First-principles data

When a sheet of CrFeBr6 is calculated with PBEsol (remark: not the ground state), the largest local magnetic moment (spin contribution) is 3.757 μ_B.
We ran PBE+U on Fe3LaSrO7 [Cmm2, #35] and found that its largest local magnetic moment (spin contribution) is 4.170 μ_B.
When CuSn3O4 [Fmm2] is calculated with PBE+D3(BJ), the largest local magnetic moment (spin contribution) is 0.450 μ_B.
We ran r2SCAN on an atomically thin sheet of Bi2MnTe4 and found that its largest local magnetic moment (spin contribution) is 4.290 μ_B.
We ran LDA on MnHgSSe [Cm, #8] (biaxially strained by +1.5% in the (001) plane) and found that its largest local magnetic moment (spin contribution) is 3.971 μ_B.
In experiments on unstrained Cr2O3 (corundum, R-3c), the ordered moment is 2.76 μB (for Cr). We ran PBEsol+U on α-chromia (ε_biax = +1% in the (0001) plane, all other strains zero) and found that its largest local magnetic moment (spin contribution) is 2.942 μ_B.
We ran PBE on Na2H4NiSe2O10 [P-1, #2] and found that its largest local magnetic moment (spin contribution) is 1.606 μ_B.
We ran r2SCAN on beta-TeVO4 [P21/c] and found that its largest local magnetic moment (spin contribution) is 1.050 μ_B.
We ran PBE on SnMn2NiO6 [R3, #146] (biaxially strained by +3% in the (0001) plane) and found that its largest local magnetic moment (spin contribution) is 4.061 μ_B, its strain-induced change in total energy is 16.17 meV atom⁻¹ and its average of the two in-plane principal stresses (tension taken as positive) is 8.205 GPa.
Experimentally, unstrained MnCr2S4 (Fd-3m) has an ordered moment of 4.7 μB (powder, for Mn, 4.2 K, neutron diffraction). We ran PW91+U on manganese thiochromite (MnCr2S4) [C2/m, #12] ([010] axis strained uniaxially by -1.2%) and found that its largest local magnetic moment (spin contribution) is 4.318 μ_B.
When Sn2CdMnO6 [R3, #146] (lattice parameters set to CaCdSn2O6 values) is calculated with PBE, the largest local magnetic moment (spin contribution) is 4.473 μ_B.
We ran PW91 on TlMoCs2F6 [Fm-3m, #225] and found that its largest local magnetic moment (spin contribution) is 2.518 μ_B.
Measurements on KNiF3 (Pm-3m) find an ordered moment of 2.2 μB (perovskite, for Ni). When perovskite potassium nickel trifluoride is calculated with PBEsol, the largest local magnetic moment (spin contribution) is 1.500 μ_B.
We ran r2SCAN on RbLiVO3 [Cmcm] and found that its largest local magnetic moment (spin contribution) is 1.030 μ_B.
When gadolinium oxide (Gd2O3) [P-4m2, #115] is calculated with AM05+U, the largest local magnetic moment (spin contribution) is 6.861 μ_B.
As measured, CrSBr (orthorhombic FeOCl-type, Pmmn) has an ordered moment of 3.09 μB (for Cr, 1.8 K, neutron powder diffraction). We ran LDA on chromium sulfide bromide (CrSBr) [Pmmn, #59] (↑↓↑↓ spin stacking of (010) planes) and found that its largest local magnetic moment (spin contribution) is 2.584 μ_B.